Calculated properties

wurtzite GaN (space group P6_3mc); r²SCAN; cell length a: 3.189 angstrom; unit cell dimension c: 5.194 angstrom; ρ: 6.079 g/cm³; mean NN distance: 1.949 angstrom; mean bond length at the Ga site for 4-fold coordination: 1.951 angstrom [measured: a = 3.18, c = 5.166 Å (300 K), density 6.1 g/cm³ (298 K)]
Al4FeTi3 (space group P4/mmm), on the lattice of Mn3FeAl4; r²SCAN (remark: doubtful: it relaxed to a cell whose proportions differ from the given one's by over 8%; without LO-TO splitting); highest-frequency Γ mode without LO–TO splitting: 473 1/cm
CuK4O2RbS (space group P4/mmm); PBEsol+U; cell volume per atom: 26.6 Å³ per atom
wurtzite AsGa (space group P6_3mc), +1.5% biaxial strain in the (11-20) plane; LDA; total energy per atom referenced to zero strain: 4.906 meV atom⁻¹; mean in-plane stress σ∥ (positive = tensile): 2.345 GPa
Ru2Sc3Tl (space group P4/mmm); PBEsol; lowest optical phonon frequency at Γ (imaginary shown as negative): 65.73 1/cm
MgHgSe2 (space group Pmn21); r2SCAN-L; cell volume per atom: 25.9 Å³ per atom
F6PdRa (space group R-3m); PBEsol; theoretical band gap: 2.05 eV
Ni2PdZn (space group P4/mmm); BLYP; net magnetization: 0.29 μB per atom
LaYBi2O4Se2 (space group Amm2); r²SCAN; me*: 0.27 m0
YZrIn (space group I4mm); PBEsol (remark: without LO-TO splitting); highest-frequency Γ mode without LO–TO splitting: 176 1/cm
Nb2PdPt5 (space group C222); PET-MAD-S 1.6 (machine-learned potential); formation energy from the elements: -0.66 eV atom⁻¹
Ni2YZn4 (space group I4/mmm); HISS; theoretical band gap: 0.00 eV
Mo5NbW2 (space group C2/m); r²SCAN; cell volume per atom: 16.0 Å³ per atom
ZrPtSSe3 (space group P3m1); rVV10; cell volume per atom: 23.5 Å³ per atom
Al2Ru3W (space group P4/mmm), -1% biaxial strain in the (100) plane; r²SCAN; lowest optical phonon frequency at Γ (imaginary shown as negative): 110.2 1/cm
Hf2Se4TaTe2 (space group C2/m); r2SCAN+D3(BJ); cell volume per atom: 26.3 Å³ per atom
BrCaHO (space group P6_3mc); RPA@r2SCAN; formation energy from the elements: -2.23 eV atom⁻¹
MoNi (space group Pmma), +6.75% shear strain between [001] and [100]; r²SCAN (remark: without LO-TO splitting); highest-frequency Γ mode without LO–TO splitting: 275 1/cm
YScCuNi (space group F-43m); SevenNet-l3i5 (machine-learned potential); cell volume per atom: 18.3 Å³ per atom
HfZrCSe (space group P63mc); PET-MAD-S 1.6 (machine-learned potential) (remark: without LO-TO splitting); highest-frequency Γ mode without LO–TO splitting: 557 1/cm
Hf2SeTe5Zr (space group P3m1), at 4 GPa; rVV10 (remark: without LO-TO splitting); highest-frequency Γ mode without LO–TO splitting: 230 1/cm
PTe (space group I4/mmm); HSEsol; cell volume per atom: 24.2 Å³ per atom
CaP2Pd2 (space group P4/mmm); PBEsol; lowest optical phonon frequency at Γ (imaginary shown as negative): 88.99 1/cm; ρph(300 K) in the ab plane: 23.31 μΩ·cm; e-ph resistivity at room temperature (I ∥ c): 22.36 μΩ·cm; electron-phonon interaction constant lambda: 0.608; conduction-electron mean free path at room temperature: 9.015 nm [measured: CaP2Pd2 (I4/mmm): electron–phonon coupling constant 0.46 (single crystal, by McMillan's formula)]
Cu4HgLa2Zn3 (space group C222); r²SCAN; formation energy from the elements: -0.23 eV atom⁻¹